Simulation summary

| Crystal | Space group | Case | Functional | Remark | Result | lab value |
|---|---|---|---|---|---|---|
| SnPd2Li | Fm-3m | - | HSE06 | without LO-TO splitting | maximum zone-center phonon frequency (no LO-TO splitting) 350 cm⁻¹ | - |
| ZnCdBe2Se2S2 | C2 | - | HSE06 | - | formation energy per atom -0.9 eV atom⁻¹ | - |
| Ga2Se2S3 | C2/m | - | r²SCAN+D3(BJ) | - | electron band mass 0.26 m_0 | - |
| Si2STeSe2 | Cm | - | r²SCAN+rVV10 | - | V/N 29 Å³ per atom | - |
| chalcopyrite ZnGeAs2 | I-42d | at 2 GPa | GW (G₀W₀@HSE06) | - | calculated band-gap energy 1.5 eV | ZnGeAs2 (chalcopyrite, I-42d) at ambient pressure: band gap 1.16 eV |
| SnAg3 | P6_3/mmc | - | HSEsol | - | density of states within about 0.2 eV of the Fermi energy 0.221 states/eV per atom | - |
| FeFrF6 | R-3m | - | r2SCAN | doubtful: two programs disagree under PBEsol | orientationally averaged effective hole mass (harmonic average) 5.968 m_0; largest local spin magnetic moment μ_spin 2.412 Bohr magnetons | - |
| Pd2CaP4 | I4/mmm | - | HSE06 | - | bulk elastic modulus 102 GPa | - |
| antimonselite (antimony triselenide) | - | -3% (100) biaxial strain, out-of-plane dimension fixed | HSE06+D3 | - | lowest q = 0 optical phonon frequency ν_opt (minus sign if imaginary) 20.12 cm⁻¹ | - |
| HgNa4P2 | R-3m | - | r2SCAN | - | V/N 26 Å³ per atom | volume 26.32 Å³/atom (diffraction) |
| Hg2Cd2Se3Te | Pm | - | PBEsol | - | formation energy per atom -0.3 eV atom⁻¹ | - |
| Cd2Sn2AsBiSb2 | C2 | - | PET-MAD-S 1.6 (machine-learned potential) | - | bulk elastic modulus 42 GPa | - |
| Mg4BeSe5 | I-4 | with the lattice vectors of BeCd4Se5 | optB88-vdW | - | calculated band-gap energy 2.5 eV | - |
| TaYAs | I4/mmm | - | MS-B86bl | - | density of states within about 0.2 eV of the Fermi energy 0.607 states/eV per atom | - |
| ThLaN2I | P2_1/m | pressure: 3 GPa | HISS+SOC | - | calculated lowest direct bandgap 3.372 eV | - |
| SiSb2Se4 | R-3m | - | LDA | doubtful: it includes the strain energy of another functional's geometry | formation energy per atom -0.2 eV atom⁻¹ | - |